{"formula": "α-Bi2O3", "sg": "No. 14", "xc": "PBE0", "lattice constant a [Å]": 5.830, "lattice constant b [Å]": 8.409, "lattice constant c [Å]": 7.548, "cell angle β [degrees]": 113.11, "measured": "a = 5.849, b = 8.164, c = 7.504 Å (alpha, monoclinic, 300 K, synchrotron powder XRD, on the paper's own axes)"}
{"formula": "L12 FePd3", "sg": "No. 221", "xc": "rev-vdW-DF2", "net moment [μB/atom]": 1.07, "measured": "saturation moment per atom = 1.09 μB (experimental moment per formula unit)"}